Simulation summary

Crystal	Symmetry	Case	Functional	Remark	Calculated E_gap [eV]	lab value
monoclinic Cd-Pt-Co-Ni compound Cd₃Pt₆CoNi₂	C2/m	-	HSE	-	0.00	-
orthorhombic ordered Sn₀.₅Ge₀.₂₅Si₀.₂₅O₂	Cmmm	-	DD-RSH-CAM+SOC	-	5.05	-
monoclinic ZnC₂N₂S₂	C2/m	-	BEEF-vdW	-	3.35	-
orthorhombic RuNO₂F₆	Cmmm	-	r2SCAN+rVV10	-	1.93	-
orthorhombic BaTeI	Immm	-	GGA-PBEsol	-	0.73	-
orthorhombic Ti-Ni-Al compound TiNiAl₂	Cmcm	-	HISS	-	0.00	-
rhombohedral Ga₄BP₅	R3m	-	AM05	-	0.75	-
cubic ordered Ga₀.₇₅Al₀.₂₅P	P4̄3m	-	r²SCAN	-	1.89	-
SrAs2O6	P-31m	-	HSE	-	5.59	-
orthorhombic Y-Ru-Co-Zn compound Y₂RuCoZn	Imm2	-	GGA-PBEsol	-	0.00	-
orthorhombic InGaNBi	Pmn2₁	keeping the InGaNSb lattice	HSE	-	0.00	-
monoclinic ThSe₂Cl₂	C2/m	(001)-plane biaxial strain: -1.5%	DD-r2SCANH	-	2.65	-
ZrSe2	P21/m	-	HSE	-	1.29	ZrSe2 (P-3m1): band gap 1.12 eV (single crystal, optical absorption)
orthorhombic barium zinc oxide (Ba₂ZnO₃)	Immm	-	DFT-LDA	-	0.86	-
trigonal magnesium yttrium nickel silicide (MgYNi₂Si₂)	P3̄m1	-	vdW-DF-C09	-	0.00	-
cubic Mg-Zr-Ir-In compound MgZrIrIn	F4̄3m	-	r²SCAN	-	0.88	-
InGa3P3Sb	R3m	on the lattice of InAl3P3Sb	HISS	-	0.68	-
rhombohedral cadmium mercury beryllium selenide (Cd₂HgBe₂Se₅)	R3m	-	HSE	-	1.40	-
tetragonal Al₅P₂AsN₂	I4̄m2	-	HSE	-	1.83	-
orthorhombic PtSiS	Pca2₁	-	HSE	-	1.80	-
orthorhombic ordered Co₂Hf₀.₅Ti₀.₅Si₂	Cmmm	-	r²SCAN	-	0.00	-
tetragonal Rh-Ni-Au compound Rh₄NiAu	P4/mmm	-	r2SCAN-L	-	0.00	-
tetragonal ordered Sn₀.₅Ge₀.₂₅Si₀.₂₅	P4̄m2	-	SOGGA	-	0.00	-
monoclinic ordered Ge₀.₆₂₅Si₀.₃₇₅	Cm	(010)-plane biaxial strain: +2%	GGA-PBEsol	-	0.18	-
tetragonal gallium monoxide (GaO)	I4/mmm	-	HSE	-	2.82	-
monoclinic BiSbSeTe₂	P2/m	uniaxial [010] strain of +0.75%	rVV10	-	0.00	-
zinc blende ZnSe	-	uniaxial [111] strain of +1.5%	GGA-PBEsol	-	1.16	unstrained ZnSe (zincblende, F-43m): band gap 2.7 eV (298 K)
orthorhombic InGa₂P₂Sb	Imm2	-	PBEsol+D3(BJ)	doubtful: the gap is so narrow that the bands may be crossed or inverted	0.05	-
orthorhombic molybdenum triselenide (MoSe₃)	Pnma	-	r2SCAN+rVV10	-	0.44	-
tetragonal Ta-Nb compound Ta₃Nb₄	I4/mmm	-	mBEEF	-	0.00	-
monoclinic Ga₄AlP₂Bi₂Sb	Cm	-	HSE12s	-	0.41	-
tetragonal Zr₃HfCN₃	I4mm	-	HSE	-	0.00	-